First-principles data

Task: estimate the DFT-HSE06 result for KCoF₃ [No. 123] (+0.75% [001] uniaxial strain).
Answer: maximum local spin moment 2.776 μ_B
As measured, unstrained KCoF3 (P4/mmm) has an ordered moment of 3.33 μB (powder, for Co, neutron diffraction).